PBEsol gives HfZr3Co4Zn2 [C2] (remark: doubtful: it relaxed to a cell whose proportions differ from the given one's by over 8%) a volume per atom of 15.2 Å³/atom.
HSE06 predicts that Sc8Sn2Se3S3 [C2/m] has a volume per atom of 20.5 Å³/atom.
r2SCAN predicts that SrPtCuAs2 [P4/nmm] has a volume per atom of 19.5 Å³/atom.
When Cs2PbCl6 (Fm-3m) is measured, the volume is 31.38 Å³/atom (diffraction). N12 gives caesium hexachloroplumbate(IV) [P-3m1] a volume per atom of 35.7 Å³/atom.
r2SCAN+rVV10 gives Ti3Ru [Immm] a volume per atom of 15.5 Å³/atom.
r2SCAN+D3(BJ) predicts that Zr2SnS2Se4 [Cm] has a volume per atom of 24.7 Å³/atom.
MACE-MPA-0 (machine-learned potential) predicts that BaCu2InSe4 [I-42m] has a volume per atom of 26.3 Å³/atom.
PBEsol gives In2Bi2S2SeTe3 [Imm2] (remark: doubtful: it relaxed to a cell whose proportions differ from the given one's by over 8%) a volume per atom of 27.6 Å³/atom.
LDA predicts that Cs2K2CdAs2 [R-3m] has a volume per atom of 39.4 Å³/atom.
PBEsol gives Al6As5P [Cm] a volume per atom of 22.5 Å³/atom.
r2SCAN predicts that Cs4TeSeO8 [Cmmm] has a volume per atom of 17.8 Å³/atom.
Stillinger-Weber (force field) gives Zn5HgSe4Te2 [P31m] a volume per atom of 25.6 Å³/atom.
PBEsol predicts that PtNi2B [Cmcm] has a volume per atom of 10.3 Å³/atom.
r2SCAN+D3(BJ)-ATM predicts that Zr2Ta3NbN2 [P4mm] has a volume per atom of 15.3 Å³/atom.
r2SCAN predicts that La2Rh2Zn [C2/c] has a volume per atom of 22.0 Å³/atom.
r2SCAN predicts that HfZr2NbN4 [P4/mmm] has a volume per atom of 11.6 Å³/atom.
As measured, Sr2CeIrO6 (P21/c) has a volume of 14.07 Å³/atom (diffraction). r2SCAN gives Sr2CeIrO6 [P2_1/c] (remark: doubtful) a volume per atom of 14.1 Å³/atom.
SOGGA predicts that Ni2Pd4Ge3 [Amm2] has a volume per atom of 13.6 Å³/atom.
PBEsol predicts that VCu2 [Immm] (remark: doubtful: it relaxed to a cell whose proportions differ from the given one's by over 8%) has a volume per atom of 11.9 Å³/atom.
MACE-MPA-0 (machine-learned potential) predicts that Hf6CN5 [C2/m] has a volume per atom of 11.7 Å³/atom.
rev-vdW-DF2 gives InGa3Te3S [Cm] a volume per atom of 29.7 Å³/atom.
r2SCAN predicts that LaYSeS [R3m] has a volume per atom of 24.7 Å³/atom.
EAM (force field) gives Co3PtCu5 [Fmm2] a volume per atom of 11.6 Å³/atom.
When BaCu2O2 (I41/amd) is measured, the volume is 16.48 Å³/atom (diffraction). HSE06 gives BaCu2O2 [I41/amd] a volume per atom of 16.7 Å³/atom.